DFT results

## beta-cobalt
DFT-LDA results
DOS within ~0.2 eV of E_F: 1.099 states/eV per atom
⟨v_F⟩: 3.918 10⁵ m/s
spin polarization near the Fermi level: -73.50 %
maximum atom-resolved spin moment: 1.629 Bohr magnetons
measured: Co (cubic close-packed (fcc), nanocrystalline, Fm-3m): ordered moment 1.8 μB (film, 21.6 nm, for Co, 300 K, SQUID magnetometry)

## YNi₂Pt₃ (Cmmm)
PET-OMat-S (machine-learned potential) results
Hill-averaged shear modulus G_H: 65.87 GPa
VRH Young's modulus: 174.5 GPa
maximum zone-centre vibrational frequency of the computational cell: 274.8 cm^-1
formation energy referenced to the P6/mmm phases of YNi₅ and YPt₅: -75.24 meV atom⁻¹
Poisson's ratio ν_H in the Hill approximation: 0.325
speed of sound (longitudinal, polycrystalline): 4.361 km s⁻¹

## barium monosilicide (Cmcm), (001) slab, 4.1 Å thick film
DFT (PBE) results
remark: doubtful: it includes the strain energy of another functional's geometry
surface formation energy: 0.51 J/m²

## ZnTe (P6422), (10-10) surface, 9.9 Å film
DFT (PBEsol) results
average nearest-neighbor distance: 2.603 angstrom
film thickness t from the outermost nuclear positions: 7.737 angstrom
shortest interatomic distance: 2.555 angstrom

## CuSnO₂ (P4mm), atomically thin sheet, 3 monolayers
r²SCAN+D3(BJ) results
energy of cleavage: 0.34 J/m²

## MoGeSi (I4mm), (110) slab, 4.6 Å thick film
DFT (PBE) results
average nearest-neighbor distance: 2.530 angstrom
film thickness t from the outermost nuclear positions: 2.622 angstrom
shortest interatomic distance: 2.474 angstrom

## manganese phosphide, thin (100)-oriented layer, ~8 Å thick
DFT-LDA results
magnetization M: 0.90 μ_B/atom

## NbMoAs₂ (P2₁/m)
PET-MAD-S 1.6 (machine-learned potential) results
lowest Γ-point phonon frequency excluding acoustic modes (imaginary reported as negative): 110.2 cm^-1

## Hf₂ZrNb₂S₁₀ (P1), neutral Hf_Nb (site 1 of 2), vs. pure elements, 30 atoms/cell
r²SCAN+D3(BJ) results
defect formation enthalpy ΔH_f: -1.80 eV

## stishovite (SiO2) (P42/mnm)
HSE06@PBE results
computed energy gap: 7.17 eV
measured: optical gap 8.75 eV (single crystal, 290 K, optical absorption threshold)

## TiNiSi2 (Pmn21), (100) surface, 3.8 Å film
DFT-LDA results
work function: 4.71 eV

## TiNb₃Li₄ (R3̄m), at a (111) biaxial strain of -1%
DFT (PBE) results
DOS within ~0.4 eV of E_F: 0.635 states/eV per atom

## ordered In₀.₃₇₅Ga₀.₅Al₀.₁₂₅P (Pm), Ru_Ga (site 2 of 4), 1-in-8 replacement
HSE06+D3(BJ) results
computed E_gap (HOMO-LUMO): 0.000 eV

## Sb2SSeTe (R3m), sheet, 2 layers
HSE06@PBE results
computed energy gap: 0.58 eV

## cotunnite-type CaH2 (Pnma), neutral F interstitial, 24-atom cell
DFT (PBEsol) results
maximum host-atom displacement Δr_max: 2.609 angstrom

## CoNi₃Si₈ (Pm3̄m), neutral V_Si, vs. pure elements, 24 atoms/cell
PET-OMat-S (machine-learned potential) results
defect formation enthalpy ΔH_f: 1.48 eV

## Cu3Se2 (P-421m), (100) surface, 6.2 Å film
vdW-DF-C09 results
computed energy gap: 0.00 eV

## IrTeSe (Cm)
DFT (PBE) results
DOS within ~0.4 eV of E_F: 0.275 states/eV per atom
formation energy referenced to the C2/m phases of IrTe₂ and IrSe₂: 17.92 meV atom⁻¹

## Pb₃Sn₂Se₂Te₃ (C2)
MACE-MPA-0 (machine-learned potential) results
average volume per atom: 32.4 Å3/atom

## TaW (Pm-3m), (110) surface, 6.9 Å film
DFT (PBE) results
DOS within ~0.2 eV of E_F: 0.984 states/eV per atom

## TiCrO₄ (Cmmm), (010) slab, 13.0 Å thick film
DFT (PBE) results
surface formation energy: 0.38 J/m²

## B2 MgAu (Pm-3m), (110) surface, 18.7 Å film
r²SCAN+D4 results
remark: doubtful: it includes the strain energy of another functional's geometry
surface formation energy: 1.02 J/m²

## Si2CGe (Pmn21), (100) surface, 10.0 Å film
optB88-vdW results
remark: doubtful: it includes the strain energy of another functional's geometry
surface formation energy: 0.59 J/m²

## AlBP₂ (Cm), (010) slab, 6.6 Å thick film
DFT (PBE) results
E_vac − E_VBM: 5.10 eV